DFT results

[DFT (PBE)] Cu6Sr2P5 (I4/mmm), (101)-oriented surface, 12.2 Å thick film: surface formation energy = 0.79 J/m²
[hybrid DFT (HSE06)] 2H-WSSe, sheet, 3 layers thick: calculated minimum vertical band gap = 0.933 eV; vs measured: WSSe (alloy, P63/mmc): optical gap = 1.77 eV (1 layer, micro-photoluminescence peak)
[SevenNet-l3i5 (machine-learned potential)] MoTi (Cmmm), (100)-oriented surface, 7.9 Å thick film: surface formation energy = 2.14 J/m²
[DFT (r2SCAN)] Sn3SSe5, neutral Se vacancy (site 2 of 5) in a sheet, 27-atom cell (remark: doubtful): EA = 4.92 eV
[DFT (PBEsol)] NiCo2Fe3 (P4/mmm), (110)-oriented surface, 6.1 Å thick film: workfunction = 4.75 eV
[PBE+D3] SrNaP (P-62m): enthalpy of formation = -0.88 eV/atom
[DFT (PBE)] molybdenum diphosphide (Cmc2_1), (010)-oriented surface, 22.5 Å thick film: mean nearest-neighbour distance = 2.280 Å, z_max − z_min of the slab's atomic positions = 21.35 Å, min. internuclear distance = 2.160 Å
[r2SCAN+D3(BJ)] α-SnO (P4/nmm), sheet, 3 layers: IP = 4.43 eV; vs measured: SnO (P4/nmm): ionisation energy = 4.65 eV (film, p-type, measured in air, photoelectron spectroscopy in air)
[DFT (PBE)] ZnMgO2 (P-6m2), (11-20)-oriented surface, 7.0 Å thick film (remark: doubtful: it includes the strain energy of another functional's geometry): surface formation energy = 0.99 J/m²
[DFT (r2SCAN)] Zr3TiSi4 (Pm), In substituting for Si (site 2 of 4), 1 in 16: electronic density of states near the Fermi level (within about 0.4 eV) = 0.342 states/eV per atom
[PET-OMAD-S (machine-learned potential)] HfMgN2 (I-42d), (110)-oriented surface, 5.1 Å thick film: surface formation energy = 1.81 J/m²
[DFT (PBEsol)] Sc3AlN4 (Pmmm), under +0.75% of biaxial strain in the (100) plane ({110} on the underlying cubic axes): lattice parameter a = 3.078 Å, b-axis lattice constant = 4.450 Å, lattice parameter c = 6.210 Å
[DFT (r2SCAN)] Ca2SrF6 (P-3m1): enthalpy of formation = -4.23 eV/atom
[DFT (PBE)] cubic zinc hexafluorozirconate, neutral Zr-site vacancy (V(Zr)), 32-atom simulation cell: mean radial shift ⟨Δr⟩ of the defect's first neighbours (negative if inward) = 0.208 Å, maximum host-atom displacement = 0.208 Å
[SevenNet-0+D3(BJ) (machine-learned potential)] SnGe4Si (P3m1), In substitutional on Ge (In(Ge)) (site 7 of 8), substituted fraction x = 1/24: substitution energy = 0.37 eV
[DFT (PBEsol)] WTa2Si6 (C222): electronic density of states near the Fermi level (within about 0.2 eV) = 0.288 states/eV per atom
[DFT-LDA] zincblende gallium(III) nitride, (110)-oriented surface, 11.1 Å thick film (remark: doubtful: it includes the strain energy of another functional's geometry): surface formation energy = 2.12 J/m²
[Stillinger-Weber (force field)] CdZnTe2 (R3m): mean atomic volume = 31.0 Å³ per atom
[PBE+D3(BJ)] GaInS2 (R3m): enthalpy of formation = -0.62 eV/atom
[DFT (r2SCAN)] PdLi2O2 (Immm), (010)-oriented surface, 7.6 Å thick film: EA = 2.80 eV
[DFT (PBEsol)] Al2In2As2PSb (Amm2): ρ_calc = 4.637 g/cc, mean nearest-neighbour distance = 2.504 Å, lattice parameter a = 4.202 Å, b-axis lattice constant = 8.402 Å, lattice parameter c = 11.89 Å, average distance d_avg from P to the 4 nearest atoms = 2.520 Å
[DFT (PBEsol)] antifluorite potassium telluride, (111)-oriented surface, 9.5 Å thick film: IP = 3.54 eV
[DFT-LDA] KO4I (I4_1/a), (001)-oriented surface, 9.7 Å thick film: IP = 7.89 eV
[DFT (PBE)] ZnAgZrC2 (I-4m2), (100)-oriented surface, 8.1 Å thick film: workfunction = 4.15 eV
[AM05] CoPt (Pmma): electronic density of states near the Fermi level (within about 0.2 eV) = 1.037 states/eV per atom, mean Fermi speed = 3.143 10⁵ m/s, spin polarization around the Fermi energy = -60.17 %, highest spin magnetic moment among all atomic sites = 1.861 Bohr magnetons; vs measured: CoPt (CuAuI type, P4/mmm): ordered moment = 1.6 μB (for Co, ordered)
[DFT (r2SCAN)] NbTiGe2 (Cmmm), Ta substitutional on Ti (Ta(Ti)), 12.5% Ta-doped: electronic density of states near the Fermi level (within about 0.4 eV) = 0.500 states/eV per atom
[MACE-MPA-0 (machine-learned potential)] CrTiCl6 (R3) (remark: doubtful: it includes the strain energy of another functional's geometry): enthalpy of formation = -1.49 eV/atom
[DFT (PBEsol)] AlGaB2N4 (Cm), (010)-oriented surface, 4.2 Å thick film: IP = 5.47 eV
[DFT (PBEsol)] TaGeSi (C2), (001) surface, 13.3 Å film: workfunction = 4.48 eV
[DFT (PBE)] silicon dioxide (P1), N substitutional on O (N(O)) (site 5 of 8), 6.25% N-doped: total spin magnetic moment of the cell = 1 Bohr magnetons, highest spin magnetic moment among all atomic sites = 0.805 Bohr magnetons
[DFT (PBE)] corundum-type titanium sesquioxide (R-3c), (0001)-oriented surface, 7.0 Å thick film (remark: doubtful: it includes the strain energy of another functional's geometry): surface formation energy = 1.70 J/m²
[MACE-MPA-0 (machine-learned potential)] Cr8NbTa3 (P3m1): mean atomic volume = 14.0 Å³ per atom